DFT results

formula; symmetry; functional; volume [Å³/atom]; observed
CoSi₄; P3₁21; r²SCAN; 13.7; -
C8H2Ni2O6; R-3; r2SCAN+rVV10; 23.6; -
Nb₁₂VAl₃; Pmmm; r²SCAN; 17.4; -
Zr₂(PO₄)₂(SO₄) (zirconium phosphate sulfate); Cc; r²SCAN; 15.4; -
Y6IrAg5; Cmmm; r²SCAN; 23.1; -
Sc₂MgRh₂; Immm; r²SCAN; 18.1; -
Sr₂Au₄In₃Bi; P4̄m2; r²SCAN; 25.9; -
CrNbO₄ (chromium orthoniobate); Pbcn; r2SCAN+U; 10.6; -
CsNb6I11; P6322; r2SCAN+rVV10; 35.1; volume 34.67 Å³/atom (diffraction)
ordered Sr₀.₇₅Ca₀.₂₅Si₂; R32; r²SCAN; 22.9; -
Ba₅In₂Bi₆; Pbam; r2SCAN+rVV10; 39.9; -
Pd2Te3Se; C2/m; r2SCAN+rVV10; 25.4; -
C15 ZrMo₂; -; r²SCAN; 18.3; volume 18.15 Å³/atom (diffraction)
PbHgHF₆; P1; r²SCAN; 13.9; -
CaLaPt₂In₄; Amm2; r²SCAN; 23.3; -
Ca₃ZnSi₂; Pnma; r²SCAN; 24.9; -
YSb₄Te₇; P3̄m1; r2SCAN+rVV10; 32.8; -
LaIrPdP₂; P4/nmm; r²SCAN; 17.6; -
CaBiCr₂O₆; Pmn2₁; r2SCAN+U; 11.1; -
BaAu₂GeS₄; C222₁; r²SCAN; 24.9; -
Pd₂HfF₈; C2/m; r²SCAN; 14.0; -
Sr₃Tl₂Pb; Cmmm; r²SCAN; 33.9; -
La₃Rh₇P₂; Cmmm; r²SCAN; 18.0; -
ThRuH₃; Cmcm; r²SCAN; 11.1; -